{"compound": "InOTi", "space_group": "P1̄", "method": "r²SCAN", "cell volume per atom [Å³/atom]": 15}
{"compound": "Cs₁₄O₁₆P₄Te₃", "space_group": "P1", "method": "r²SCAN", "cell volume per atom [Å³/atom]": 26}
{"compound": "AuBi₄NiSn₂", "space_group": "P3m1", "system": "no spin", "method": "r²SCAN+rVV10", "cell volume per atom [Å³/atom]": 27}
{"compound": "TeO₂ (tellurium dioxide)", "space_group": "I4̄2d", "expt.": "TeO2 (P41212): volume 14.66 Å³/atom (diffraction)", "method": "r²SCAN+D4", "cell volume per atom [Å³/atom]": 14}